DFT results

With DD-r2SCANH, we obtain for B1 CaO a calculated band gap of 6.51 eV. Experimentally, it has a band gap of 7.09 eV (rock-salt).

With PBEsol+DMFT, we obtain for Co6N [P-31m, no. 162] a calculated band gap of 0.00 eV.

With N12, we obtain for GaAgMgBa [R3m, no. 160] (under uniaxial strain of +2.4% in the [0001] direction) a calculated band gap of 0.00 eV.

With PBEsol, we obtain for Ni3IrTi3Si5 [R3m, no. 160] (biaxial ε∥ = +2%, (0001) plane) a calculated band gap of 0.00 eV.

With PBEsol+D3(BJ), we obtain for Cs3SeO4F [I4/mcm, no. 140] a calculated band gap of 4.16 eV.

With vdW-DF-C09, we obtain for TiRuAl2 [F-43m] (+1.5% biaxial strain in the (111) plane) a calculated band gap of 0.36 eV.

Calculations on ordered GaP0.8As0.2 [R-3m, no. 166] with r2SCAN+SOC yield a calculated band gap of 0.00 eV. When GaP0.8As0.2 (alloy, F-43m) is measured, the band gap is 2.2 eV (300 K).

With r2SCAN+D3(BJ), we obtain for C3H3BrN2S3 [P21/m] (-1% biaxial strain in the (001) plane) a calculated band gap of 1.63 eV.

Calculations on CdTeMoO6 [P2_12_12, no. 18] (same cell size and shape as CoTeMoO6) with evGW@r2SCAN yield a calculated band gap of 5.06 eV. As measured, unstrained CdTeMoO6 (tetragonal, P-421m) has a band gap of 3.59 eV.

With HSE06, we obtain for Rb3MnO4 [I-42m] (at 0.5 GPa) a calculated band gap of 3.71 eV.

With WC, we obtain for TiNb9 [P4/mmm] a calculated band gap of 0.00 eV.

Calculations on Li2CuSbS4 [Pc] (-2% biaxial strain in the (001) plane) with HSE06 yield a calculated band gap of 2.16 eV.

Calculations on Co2Cu2Ni [P1] with HSE06 yield a calculated band gap of 0.00 eV.

Calculations on Sc5Co4Sn [P4/mmm] with PBEsol+DMFT yield a calculated band gap of 0.00 eV.

With HSE06, we obtain for CuMnLi14O9 [P3, no. 143] (remark: doubtful) a calculated band gap of 0.33 eV.

With GW (G₀W₀@r2SCAN), we obtain for Mo2Ag3CuTe8 [F222, no. 22] (biaxial ε∥ = +2%, (010) plane) a calculated band gap of 0.86 eV.